When Mo2Ir2NiSi4 (P3m1) is calculated with MACE-MPA-0 (machine-learned potential), the formation energy is -0.2 eV/atom.
We ran MACE-MPA-0 (machine-learned potential) on LaAuTi2O6 (P4/mmm) and found that its volume is 12 Å³/atom.
We ran PBEsol on SiTa (P6_3/mmc) and found that its density is 11.13 g/cm³, its mean distance to the nearest neighbour is 2.645 Å, its lattice constant a is 3.004 Å, its lattice constant c is 7.986 Å and its mean distance from the Ta site to its 6 nearest neighbours is 2.645 Å.
When Cs2TaNbS6 (Fm-3m) is calculated with PBE, the formation energy is -1.0 eV/atom.
We ran PBEsol on SnCdSe2 (P4/mmm) (+2.4% uniaxial strain along [001], other dimensions held) (remark: doubtful: the differences between the cells may be largely numerical noise or rounding) and found that its density of states within about 0.2 eV of the Fermi level is 0.212 states/eV per atom.
We ran r2SCAN on CoNiO2 (P4/mmm) (remark: not the ground state; doubtful: it includes the strain energy of another functional's geometry) and found that its formation energy is -1.0 eV/atom.
We ran PBE on Zr4CrGa3 (I4/mcm) and found that its largest spin moment on one atom is 2.680 μB.
We ran r2SCAN on CdZn2SSe2 (P3m1) (at 0.5 GPa) and found that its computed band gap is 1.8 eV.
When a 2D slab of HfZrS4 (in-plane strain: +2%, biaxial) is calculated with HSE06, the computed smallest direct gap is 2.167 eV.
When In2GaAlO6 (P-6m2) (biaxial ε∥ = -2%, (11-20) plane) is calculated with PBEsol, the mean electron effective mass is 0.24 m_e.
When CdZn3S4 (P3m1) is calculated with PW91, the computed band gap is 1.6 eV. As measured, Cd0.25Zn0.75S (alloy, P63mc) has a band gap of 3.2 eV (film, optical absorption).
When Rb2CdHfS4 (P-6m2) is calculated with PET-OMat-S (machine-learned potential), the formation energy is -0.9 eV/atom.
When Sr2GaTaN4 (P4mm) is calculated with PBE (remark: doubtful: it includes the strain energy of another functional's geometry), the formation energy is -1.1 eV/atom.
We ran PBE on Ti4CN3 (Pm-3m) and found that its density is 5.243 g/cm³, its mean distance to the nearest neighbour is 2.134 Å, its lattice constant a is 4.268 Å and its mean distance from the Ti site to its 6 nearest neighbours is 2.134 Å.
When GaY2N3 (P3m1) is calculated with PET-OMAD-S (machine-learned potential) (remark: without LO-TO splitting), the highest zone-center phonon frequency is 652 cm-1.
We ran PBEsol on Hf5Al2C3 (R-3m) and found that its formation energy is -0.8 eV/atom.